First-principles data

| compound | symmetry | case | method | remark | result | experiment |
|---|---|---|---|---|---|---|
| cubic AlMnNi2 | Fm-3m, no. 225 | (110) face, 8.1 Å slab | DFT-PBEsol | - | average nearest-neighbor distance 2.426 angstrom; film thickness measured between the outermost atomic centers 6.185 angstrom; shortest interatomic distance d_min 2.368 angstrom | - |
| trigonal Al3CoNi2 | P-3m1, no. 164 | (10-10) face, 10.5 Å slab | DFT-PBEsol | - | γ_surf 2.3 J/m^2 | - |
| trigonal C2SiTa | P3m1, no. 156 | - | DFT-PBEsol | - | compression modulus 208 GPa | - |
| CaF2 | - | (010) film, about 7 Å thick | HSEsol | - | theoretical VBM–CBM gap 8.4 eV | - |
| orthorhombic Ni3Pd | Pmmn, no. 59 | - | MEAM (force field) | - | lowest zone-center optical phonon frequency (negative if imaginary) 128.1 1/cm | - |
| orthorhombic CdMgO8Zn6 | Imm2, no. 44 | - | DFT-PBEsol | - | ΔHf -1.6 eV/atom | - |
| trigonal Ge3O8Ti | P3m1, no. 156 | - | PET-MAD-S 1.6 (machine-learned potential) | - | mean atomic volume 22 Å^3/atom | - |
| trigonal Ga8SSe3Te4 | P3m1, no. 156 | - | PBE+D4 | - | ΔHf -0.4 eV/atom | - |
| M'-LuTaO4 | P2/c | - | DFT-PBEsol | - | mean atomic volume 12 Å^3/atom | volume 11.92 Å³/atom (diffraction) |
| rhombohedral InO4ScZn | R3m, no. 160 | neutral In vacancy (V_In), supercell of 28 atoms | DFT-r2SCAN | - | average nearest-neighbor outward relaxation at the defect site 0.276 angstrom; largest displacement magnitude among host-lattice atoms 0.379 angstrom | - |
| tetragonal ordered CsI0.5Br0.5 | I4/mmm, no. 139 | Se-on-Br substitution (Se_Br), -0.8% biaxial strain in the (001) plane, 1/8 doping | DFT-PBEsol | - | cell length a 6.165 angstrom; unit-cell parameter c 8.867 angstrom; avg. dopant–NN distance (8 neighbors) 3.803 angstrom; relative change in volume per atom 0.421 % | - |
| OSn | - | In-on-Sn substitution (In_Sn) in a sheet, dopant: In, 25% | PW91 | doubtful | mean density of states in a window of roughly ±0.4 eV centred on EF 0.355 states/eV per atom | - |
| monoclinic ordered Zr0.5Ti0.5O2 | P2/c, no. 13 | - | DFT-HSE06 | - | theoretical VBM–CBM gap 4.4 eV | Zr0.5Ti0.5O2 (alloy, Pbcn): band gap 3.65 eV (diffuse reflectance at room temperature) |
| trigonal C6Si3TaTi2 | P3m1, no. 156 | Sc-on-Ti substitution (Sc_Ti) (site 2 of 2), on 1 of 6 sublattice sites | revTPSS | doubtful: the average over energy may be far from the value at the Fermi level itself, and can even change the other way | mean density of states in a window of roughly ±0.4 eV centred on EF 0.176 states/eV per atom | - |
| Nb2WVO8 | P2/m | F substituting for O (next to 2 Nb and 1 W), 1 in 16 | DFT (LDA) | - | mean density of states in a window of roughly ±0.4 eV centred on EF 0.508 states/eV per atom; spin polarisation in the vicinity of the Fermi level 17.86 %; total magnetic moment per cell 1.461 Bohr magnetons; largest local magnetic moment (spin contribution) 0.563 Bohr magnetons | - |
| trigonal CdH2O2 | P-3m1, no. 164 | - | revTPSS | - | theoretical largest energy gap near the Fermi level 1.750 eV; theoretical energy separation between the highest filled and lowest empty states 1.750 eV | CdH2O2 (P-3m1): band gap 4.45 eV (nanostructure, 40 nm, optical absorption) |
| trigonal ordered W0.5Mo0.5C | P-3m1, no. 164 | (10-10) face, 5.1 Å slab | DFT-PBEsol | - | theoretical VBM–CBM gap 0.0 eV | bulk W0.5Mo0.5C (hexagonal, P-6m2): band gap 0 eV (a metal, no gap) |
| trigonal SSeW | P-3m1, no. 164 | freestanding sheet, 2 monolayers | PET-OMat-S+D3(BJ) (machine-learned potential) | - | cleaving energy 0.5 J/m^2 | - |
| HfZr2CN2 | P3m1 | neutral Hf vacancy, 24-atom cell | DFT-PBEsol | - | mean density of states in a window of roughly ±0.4 eV centred on EF 0.189 states/eV per atom | - |
| Ga3P2Sb | P3m1 | (11-20) surface, 7.9 Å film | DFT (LDA) | - | average nearest-neighbor distance 2.367 angstrom; film thickness measured between the outermost atomic centers 7.170 angstrom; shortest interatomic distance d_min 2.300 angstrom | - |
| monoclinic PtS4Sn | P2/m, no. 10 | - | SevenNet-l3i5+D3(BJ) (machine-learned potential) | - | lowest zone-center optical phonon frequency (negative if imaginary) 81.12 1/cm | - |
| orthorhombic ordered Ga0.8Al0.2P | Imm2, no. 44 | (100) face, 7.8 Å slab | PBE+D3 | - | IP 5.5 eV | - |
| tetragonal ordered Cd0.2Zn0.8Se | I-4m2, no. 119 | - | PBEsol+D3(BJ) | - | theoretical lowest direct bandgap 1.080 eV | Cd0.2Zn0.8Se (alloy, zincblende, F-43m): band gap 2.37 eV (film, 300 K, spectroscopic ellipsometry) |
| tetragonal Al2NbO12Pb4Ta | I4/mmm, no. 139 | - | DFT-PBEsol | doubtful | me* 0.42 m₀ | - |
| cubic Co4NbTi | F-43m, no. 216 | neutral antisite Ti on the Co sublattice (Ti_Co), supercell of 24 atoms | DFT-PBE | - | average nearest-neighbor outward relaxation at the defect site 0.013 angstrom; largest displacement magnitude among host-lattice atoms 0.103 angstrom | - |
| Ag2BrI | C2/m | - | DFT-PBE | - | ΔHf -0.3 eV/atom | - |
| tetragonal Pt2Si | - | - | DFT-PBEsol | - | mean atomic volume 15 Å^3/atom | volume 15.49 Å³/atom (diffraction) |
| CsCl-type RuSi | Pm-3m, no. 221 | - | DFT-PBEsol | - | mean atomic volume 12 Å^3/atom | - |
| monoclinic GaInO3 | - | (100) face, 19.1 Å slab | DFT-PBE | - | electron affinity 5.0 eV | - |
| orthorhombic NiSi | Pnma, no. 62 | (100) face, 5.1 Å slab | DFT (LDA) | - | E_vac − EF 5.0 eV | NiSi (Pnma): work function 4.84 eV (approximate value) |
| trigonal Br6ScV | P-31m, no. 162 | Mg-on-Sc substitution (Mg_Sc), on 1 of 6 sublattice sites | DFT (LDA) | doubtful | mean density of states in a window of roughly ±0.4 eV centred on EF 0.458 states/eV per atom; spin polarisation in the vicinity of the Fermi level 97.86 % | - |
| rhombohedral ordered Ga0.5Al1.5O3 | R-3, no. 148 | (11-20) face, 7.3 Å slab | PBE0@PBE | - | electron affinity 3.5 eV | - |